First-principles data

compound, space group, case, theory, remark, result, lab value
ordered Mg0.375Zn0.625O, Pm, +1% biaxial strain in the (001) plane, WC, -, strain energy per atom 0.714 meV/atom; mean in-plane stress (negative in compression) 0.918 GPa, -
Al2PAs, R3m, +3% biaxial strain in the (0001) plane, PBEsol, without LO-TO splitting, highest optical phonon frequency at Γ 408 cm-1, -
GeSn2N4, Pm, -, PBEsol, -, "density ρ 5.855 g/cm³; average distance from each atom to its closest neighbor 1.939 angstrom; a-axis length 8.455 angstrom; lattice parameter b 3.305 angstrom; c 8.482 angstrom; ∠(a, c) of the conventional cell 118.8 °", -
WPtPd, Imm2, -, optB88-vdW, -, density of electronic states g(E) within roughly 0.2 eV on either side of the Fermi level 0.567 states/eV per atom; ⟨v_F⟩ 5.076 10⁵ m/s, -
Nb2S3Se, -, sheet, HSEsol, doubtful: this k-mesh is coarse for a metal, vacuum work function 6.23 eV, -
Tl4Ga4SSe7, Pm, -, PET-OMat-S+D3(BJ) (machine-learned potential), -, volume 27.0 Å³ per atom, -
ordered Ge0.2Si0.8C, I-4m2, -, PET-OMat-S (machine-learned potential), -, shear modulus (VRH average) 172.8 GPa; E_Hill 401.6 GPa; second-order elastic constant C11 461.3 GPa; second-order elastic constant C12 18.55 GPa; second-order elastic constant C13 116.1 GPa; second-order elastic constant C33 359.4 GPa, -
NaBiSn2O6, P4mm, at 3 GPa, PBE, -, volume 13.7 Å³ per atom, -
InN, -, at 4.5 GPa, r2SCAN, -, lowest zone-centre optic mode frequency (negative when imaginary) 84.89 cm-1, -
TaWMo2P4, Pmm2, -, PBE, -, ΔE_f -0.67 eV per atom, -
AlBN2, Pmc21, +1% uniaxial strain along [100], GW (G0W0 from PBE), -, computed min. direct gap 6.143 eV, -
CuGaS2, R-3m, -1.5% biaxial strain in the (0001) plane, revTPSS, -, computed energy gap 0.00 eV, "unstrained CuGaS2 (chalcopyrite, I-42d): band gap 2.43 eV"
LaCrGe3, P63/mmc, -, SCAN, -, computed energy gap 0.00 eV, "band gap 0 eV (hexagonal, metallic, no gap)"
YSc2N3, P-3m1, -, LDA, -, ΔE_f -2.16 eV per atom, -
SrNiOTe, Cmcm, -, PBE, without LO-TO splitting, highest optical phonon frequency at Γ 501 cm-1, -
Mg2ZnAs2, I4/mmm, -, PET-OMat-S (machine-learned potential), without LO-TO splitting, highest optical phonon frequency at Γ 315 cm-1, -
CaLaAl2O6, Fm-3m, -, PBE, -, ΔE_f -2.94 eV per atom, -
Pd2CuSn, P3m1, -, PBE, -, volume 17.0 Å³ per atom, -
tetragonal BiOBr, -, -, PBE+D3(BJ), -, density ρ 8.056 g/cm³; average distance from each atom to its closest neighbor 2.620 angstrom; a-axis length 3.936 angstrom; c 8.111 angstrom; avg. NN distance at the Br site (18 neighbors) 3.625 angstrom, "density 8.08 g/cm³ (tetragonal, 298 K), a = 3.92, c = 8.09 Å (PbFCl type)"
ordered Si0.5Ge2.5P4, Pm, -, PBE+D3, -, computed energy gap 0.00 eV, -
B2 PtAl, Pm-3m, -, MACE-MPA-0 (machine-learned potential), -, volume 14.6 Å³ per atom, -
La3Mn3Al2C2, P-4m2, at 4 GPa, LDA, -, computed energy gap 0.00 eV, -
Ge3Si3N8, P-6, +1.5% biaxial strain in the (0001) plane, PBE, -, strain energy per atom 7.086 meV/atom; mean in-plane stress (negative in compression) 6.604 GPa, -
rock-salt ScN, -, -1.5% biaxial strain in the (001) plane, LDA, without LO-TO splitting, highest optical phonon frequency at Γ 366 cm-1, "ScN (Fm-3m): highest zone-centre phonon 340.7 cm⁻¹ (film, spectroscopic ellipsometry)"